1. ordered Ga0.2Al0.8P [I-4]: DD-PBE0 theoretical band gap 2.30 eV
2. HfV2WN4 [Pmm2]: DFT (LDA) theoretical band gap 0.00 eV
3. LaNbO4 (lanthanum niobate) [C2/m]: DFT-r2SCAN density 4.878 g/cm³, mean distance to the nearest neighbour 1.993 Å, lattice constant a 14.01 Å, lattice constant b 4.011 Å, lattice constant c 7.439 Å, β of the conventional cell 105.4 °; vs experiment: LaNbO4 (monoclinic, C2/c): density 5.906 g/cm³ (powder, X-ray density, XRD unit cell)
4. Ti3Ta [I4/mmm]: HISS density of states within about 0.2 eV of the Fermi level 0.903 states/eV per atom, mean Fermi velocity 4.327 10⁵ m/s
5. ZnAg2SiO4 [Pc], -1.5% biaxial strain in the (001) plane: DFT-HSE06 theoretical band gap 2.22 eV
6. Cs2K2ZnAs2 [R-3m]: DFT-r2SCAN mean electron mass 0.28 m_e
7. MnCr2Se4 [P-1], -1% biaxial strain in the (001) plane: DFT-PBEsol highest zone-centre vibration of the computed cell 283.9 cm⁻¹, largest spin moment on one atom 3.874 μB, energy relative to the unstrained cell 1.222 meV/atom, mean in-plane stress, positive in tension -1.056 GPa
8. PdRhAs [P4/nmm]: SOGGA11 energy of formation -0.54 eV/atom
9. Rb2TeO2F4 [I4/m], -0.8% uniaxial strain along [001]: HSE12 theoretical smallest direct gap 5.847 eV
10. CsHSe [R3m]: DFT-HSE06 theoretical band gap 3.76 eV
11. PdIrGeSi [Pmn21]: BEEF-vdW theoretical band gap 0.00 eV
12. Au2KRbSeS [Amm2], -1% biaxial strain in the (001) plane: DFT-r2SCAN lowest optical phonon at the zone centre (negative if imaginary) 30.82 cm⁻¹, mean electronic relative permittivity 4.401, long-wavelength refractive index (mean over directions) 2.098
13. ordered BeTe0.25Se0.75 [Amm2]: MACE-MPA-0 (machine-learned potential) energy of formation -0.62 eV/atom
14. AuNa4IBrCl [P2/m], -1.6% uniaxial strain along [001]: DFT-PBEsol volume 26.5 Å³/atom
15. HgSbOSe [C2]: DFT-PBEsol energy of formation -0.59 eV/atom
16. Sn4AgCo [P4/mmm], on the lattice of CoCuSn4: DFT-PBEsol lowest optical phonon at the zone centre (negative if imaginary) 79.46 cm⁻¹
17. CuNi2Hf [I4/mmm]: DFT-r2SCAN lattice constant a 3.782 Å, lattice constant c 7.288 Å, density 11.45 g/cm³, mean distance to the nearest neighbour 2.626 Å
18. Ru2CaC2 [Fddd]: DFT-PBEsol lowest optical phonon at the zone centre (negative if imaginary) 93.91 cm⁻¹, electron-phonon coupling constant λ 0.221, electrons' mean free path at 300 K 10.97 nm
19. Y2Si [I4/mcm]: MACE-MPA-0 (machine-learned potential) lowest optical phonon at the zone centre (negative if imaginary) -139.4 cm⁻¹
20. Cd4SSeTe2 [I-42m]: DFT-r2SCAN mean electron mass 0.10 m_e
21. ZrNbAs [I4/mmm], +0.8% biaxial strain in the (001) plane: DFT-HSE06 lowest optical phonon at the zone centre (negative if imaginary) 116.3 cm⁻¹
22. Ni2ZrSc [P4/mmm], on the lattice of ScZrRu2: DFT-PBEsol resistivity times mean free path, ρλ (in the basal plane) 7.798 10⁻¹⁶ Ω m², resistivity times mean free path, ρλ (along c) 7.829 10⁻¹⁶ Ω m²
23. ordered Ta0.375Nb0.625 [P4/mmm]: LDA (VWN) theoretical band gap 0.00 eV
24. ZnGa2Se4 (zinc gallium selenide) [P-42m]: DFT-HSE06 theoretical smallest direct gap 2.148 eV; vs experiment: ZnGa2Se4 (defective stannite, I-42m): band gap 2.32 eV (single crystal, 298 K, optical absorption)
25. AlCa3O [Pm-3m], +1% uniaxial strain along [110]: MACE-MPA-0 (machine-learned potential) lowest optical phonon at the zone centre (negative if imaginary) 124.0 cm⁻¹
26. Ta5Ge [Cmmm]: DFT (LDA) density of states within about 0.2 eV of the Fermi level 0.760 states/eV per atom
27. AlRhW2 [I4/mmm]: DFT-HSE06 volume 14.8 Å³/atom
28. AcRbTe2 [P63/mmc], on the lattice of CsAcTe2: DFT-r2SCAN (remark: without LO-TO splitting) top optical phonon 132 cm-1
29. SrO (strontia) [P63/mmc], started as wurtzite: DFT-r2SCAN (remark: without LO-TO splitting) top optical phonon 323 cm-1; vs experiment: SrO (Fm-3m): highest zone-centre phonon 224 cm⁻¹
30. TlPtZrLi [F-43m]: PET-OMat-S (machine-learned potential) energy of formation -0.56 eV/atom
31. FeKO3 [R3]: M05-2X theoretical band gap 4.62 eV
32. ZrLi2Na2O4 [C2/m]: DFT-r2SCAN static permittivity 10.9